1. lanthanum oxide LaO (#225): DFT-PBEsol electronic density of states near the Fermi level (within about 0.2 eV) 0.491 states/eV per atom, Fermi velocity averaged over the Fermi surface 7.114 10⁵ m/s
2. rock-salt PbSe(110) slab, film thickness 8.8 Å: rSCAN ionisation energy 4.95 eV
3. AlGaP2Se8 (C2), Cl substituting for Se (site 3 of 4), 12.5% Cl: r²SCAN+D4 net μ_spin per cell 1 μB, largest atomic spin magnetic moment 0.165 μB
4. MnBiSe2I (#12): DFT-PBEsol calculated density 6.909 g/cc, mean distance to the closest neighbouring atom 2.704 Å, a-axis lattice constant 13.18 Å, b lattice parameter 4.067 Å, lattice parameter c 9.847 Å, conventional unit cell angle β 91.59 degrees [lab value: a = 13.428, b = 4.112, c = 10.13 Å (single crystal, single-crystal diffraction, on the paper's own axes)]
5. lautite (CuAsS) (Pnma): optB86b-vdW electronic density of states near the Fermi level (within about 0.4 eV) 0.100 states/eV per atom
6. Zr4CN3 (#12), neutral N self-interstitial (N_i), supercell of 32 atoms: DFT-PBEsol electronic density of states near the Fermi level (within about 0.4 eV) 0.251 states/eV per atom
7. simple cubic Ge(001) slab, film thickness 8.1 Å: DFT-PBE E_vac − EF 4.39 eV [lab value: Ge (diamond, Fd-3m): work function 4.7 eV ((001) face, UPS)]
8. Ir-Co-Ni compound IrCo2Ni (#47), (110) surface, film thickness 8.4 Å: DFT (r2SCAN) (remark: not the ground state; doubtful: it includes the strain energy of another functional's geometry) surface energy 2.10 J m⁻²
9. C(110) slab (#227), H-passivated thin film, t = 8.8 Å: hybrid DFT (HSE06) calculated bandgap 2.83 eV [lab value: bulk C (diamond, Fd-3m): band gap 5.4 eV (0 K)]
10. sodium platinum hydride Na2PtH6 (#225), (110) surface, film thickness 10.2 Å: DFT (r2SCAN) electron affinity 2.41 eV
11. greenockite (CdS): MACE-MPA-0 (machine-learned potential) mean atomic volume 26.3 A^3/atom [lab value: volume 25.12 Å³/atom (diffraction)]
12. In3GaN4 (P3m1), neutral In vacancy (site 1 of 6), 48-atom cell, from the pure elements: MACE-MPA-0 (machine-learned potential) formation energy 5.23 eV
13. beta-AuSe, Hg at the Au position (Hg_Au) (4-fold site), 1-in-16 replacement: vdW-DF-C09 electronic density of states near the Fermi level (within about 0.4 eV) 0.242 states/eV per atom
14. niobium tungsten molybdenum sulfide NbWMo2S8 (#25): PBE+D3(BJ) E_form -1.03 eV/atom
15. lithium tin nitride Li2SnN2 (#164), (11-20) surface, film thickness 4.9 Å: DFT (r2SCAN) ionisation energy 4.42 eV
16. B2 AlFe(110) slab, film thickness 6.0 Å: DFT-PBEsol mean distance to the closest neighbouring atom 2.458 Å, distance between the top and bottom atomic planes of the slab 4.307 Å, minimum nearest-neighbour distance 2.439 Å
17. B20-type MnGe: MACE-MPA-0 (machine-learned potential) E_form -0.16 eV/atom
18. BN (P-6m2), sheet, 2 layers: DFT (r2SCAN) (remark: doubtful) ionisation energy 6.08 eV
19. vacancy-ordered double perovskite Rb2TeCl6(111) slab (#225), film thickness 6.1 Å: DFT-PBE ionisation energy 6.23 eV
20. TiAl3, (100) film, about 10 Å thick: DFT-PBE a-axis lattice constant 3.846 Å, b lattice parameter 8.613 Å, mean distance to the closest neighbouring atom 2.722 Å, separation of the outermost nuclei along the surface normal 7.798 Å
21. Ag-Cd compound Ag3Cd (#58): DFT-PBEsol a-axis lattice constant 4.977 Å, b lattice parameter 9.460 Å, lattice parameter c 2.941 Å, calculated density 10.46 g/cc, mean distance to the closest neighbouring atom 2.889 Å, minimum nearest-neighbour distance 2.888 Å
22. tantalum molybdenum nitride TaMoN2 (#156), neutral Mo on the Ta site (Mo_Ta) (site 2 of 2), 32-atom simulation cell, with respect to the elemental phases: DFT-PBEsol formation energy 0.79 eV
23. strontium lead chloride SrPbCl4, thin (11-20)-oriented layer, ~8 Å thick ({110} of the parent cubic lattice): DFT (r2SCAN) calculated bandgap 4.03 eV
24. polar orthorhombic HfO2(010) slab (#29), film thickness 5.1 Å: HSE06@PBE electron affinity 3.22 eV [lab value: HfO2 (phase not stated): electron affinity 2.5 eV]
25. ordered In0.5Al0.25Ga0.25P0.75As0.25 (#38), neutral P vacancy (V_P) (next to 1 Al, 1 Ga and 2 In), supercell of 32 atoms: DFT (r2SCAN) mean outward relaxation of the nearest neighbours around the defect -0.135 Å, maximum atomic displacement in the host lattice 0.582 Å
26. calcium antimonide CaSb2 (#63), (100) surface, film thickness 6.8 Å: DFT-PBE E_vac − EF 3.75 eV
27. chalcostibite-type CuSbSe2(010) slab, film thickness 8.1 Å: DFT-PBE ionisation energy 4.94 eV [lab value: CuSbSe2 (Pnma): ionisation energy 4.88 eV (hydrazine solution-processed film)]
28. MgBe2B2O6 (Pnnm): PW91 (remark: doubtful: it includes the strain energy of another functional's geometry) mixing energy relative to Mg3B2O6 and Be3B2O6 in the Pnnm structure 90.72 meV/atom
29. CrFe3 (Fm-3m): PET-OMat-S (machine-learned potential) mean atomic volume 11.3 A^3/atom
30. CrSBr (Pmmn): DFT (LDA) largest atomic spin magnetic moment 3.017 μB [lab value: ordered moment 3.09 μB (orthorhombic FeOCl-type, for Cr, 1.8 K, neutron powder diffraction)]
31. tantalum molybdenum selenide TaMoSe4, As at the Se position (As_Se) (next to 1 Mo and 2 Ta) in a sheet, 1-in-24 replacement: DFT-PBE E_vac − EF 5.39 eV
32. bismuth telluride Bi2Te (#164), Sb at the Bi position (Sb_Bi) (site 3 of 4), 1-in-24 replacement: DFT-PBE a-axis lattice constant 4.445 Å, lattice parameter c 24.87 Å, average bond length at the dopant site (6 nearest neighbors) 3.301 Å, ΔV_atom/V_atom -0.315 %